Simulation summary

Crystal, Symmetry, Case, Theory, Remark, Volume [A^3/atom], expt.
Mg6Rh2Pt, "P-3m1, No. 164", +1% biaxial strain in the (0001) plane, PET-OMAD-S (machine-learned potential), -, 16.8, -
CoPd3, "P63/mmc, No. 194", -, PET-OMat-S (machine-learned potential), -, 14.4, -
B4N2PSb, "Cm, No. 8", -, GFN1-xTB (tight binding), -, 10.8, -
InGa6P3As4, "R3m, No. 160", +1% biaxial strain in the (0001) plane, PBEsol, -, 22.6, -
CdIn2SnAs3P, Cm, Cm order with 67% unlike pairs, r²SCAN, -, 27.7, -
Ag2HgSnSe2Te2, "C2, No. 5", -, LDA, -, 29.3, -
ordered HgIn0.5Al0.5Cl2, "Cm, No. 8", -, AM05, doubtful: it relaxed to a cell whose proportions differ from the given one's by over 8%, 27.7, -
Sc3YN2, "P63/mmc, No. 194", at 4 GPa, PBEsol, -, 15.7, -
BaSrCrNbO6, "F-43m, No. 216", spins alternating (001) planes, PBEsol, -, 12.4, -
Hf6CO2, "P-31m, No. 162", -, LDA, -, 14.8, -
CaWS4, "I41/a, No. 88", -, PET-MAD-S 1.6 (machine-learned potential), -, 24.1, -
SiTe2, "I4/mcm, No. 140", at 4.5 GPa, HSE06, -, 23.8, -
YAgAl, "C2/m, No. 12", -, PET-OMAD-S (machine-learned potential), -, 20.8, -
CoPd, "Pmma, No. 51", at 20 GPa, r²SCAN, -, 12.1, -
B1 TaC, -, -1.2% biaxial strain in the (111) plane, LAK, -, 11.2, unstrained TaC (Fm-3m): volume 11.04 Å³/atom (diffraction)
MnFe3Pt12, "Im-3m, No. 229", -, PBEsol, not the ground state, 14.4, -
ordered In0.4Ga0.2Al0.4N, "I-4m2, No. 119", -, PET-OMAD-S (machine-learned potential), -, 12.5, -
MgIrRuMnC, Pmmm, -, LDA, not the ground state, 12.3, -
MnIr3, Cmcm, -, r²SCAN, -, 13.9, -
NbGeO4, "Cmmm, No. 65", -2% biaxial strain in the (001) plane, BEEF-vdW, -, 10.7, -
CoIn2, "Fm-3m, No. 225", -, PBEsol, -, 19.0, CoIn2 (Fddd): volume 18.46 Å³/atom (diffraction)
Ta5V2, R-3m, -, PET-OMat-S (machine-learned potential), -, 17.0, -
delafossite GaCuO2, "R-3m, No. 166", -, optPBE-vdW, -, 11.5, volume 11.32 Å³/atom (diffraction)
CoPdNi6, "P-6m2, No. 187", -, r²SCAN, -, 11.2, -